DFT results

Within r²SCAN, Au<sub>3</sub>CsSe<sub>2</sub> (P-3m1) is found to have a unit cell dimension a of 6.387 Å, a length of lattice vector c of 5.353 Å, a mass density of 7.742 g cm⁻³ and a mean nearest-neighbor separation of 2.681 Å. Measurements on it find a = 6.281, c = 5.205 Å (diffraction).
Within PBEsol, rock salt zirconium nitride (Fm-3m) is found to have a unit cell dimension a of 4.555 Å, a mass density of 7.397 g cm⁻³, a mean nearest-neighbor separation of 2.277 Å and a mean interatomic distance between nitrogen and its 6 nearest neighbouring atoms of 2.277 Å. Measurements on it find a = 4.577 Å (fcc) and a density of 7.32 g/cm³ (theoretical density).
Within PBEsol, low quartz (silica) is found to have a unit cell dimension a of 4.947 Å, a length of lattice vector c of 5.440 Å, a mass density of 2.595 g cm⁻³ and a mean nearest-neighbor separation of 1.621 Å. Measurements on it find a = 4.91, c = 5.41 Å (α-quartz) and a density of 2.65 g/cm³ (β-quartz (low-temperature form, trigonal), 293 K).
Ti2CS (P63/mmc) was studied in PBEsol, where its unit cell dimension a equals 3.166 Å, its length of lattice vector c equals 11.14 Å, its mass density equals 4.801 g cm⁻³, its mean nearest-neighbor separation equals 2.224 Å, its minimum first-shell distance around S equals 2.479 Å and its distance from S to its farthest first-shell neighbor equals 2.479 Å. As measured, Ti2CS (P63/mmc) has a = 3.21, c = 11.2 Å (hexagonal) and a density of 4.6 g/cm³ (polycrystal, spark plasma sintered).